1. tetragonal YNbO<sub>4</sub> [I4<sub>1</sub>/a], -1.5% [001] uniaxial strain: PBEsol mean atomic volume 12.0 Å^3/atom; vs expt.: unstrained YNbO4 (C2/c): volume = 12.36 Å³/atom (diffraction)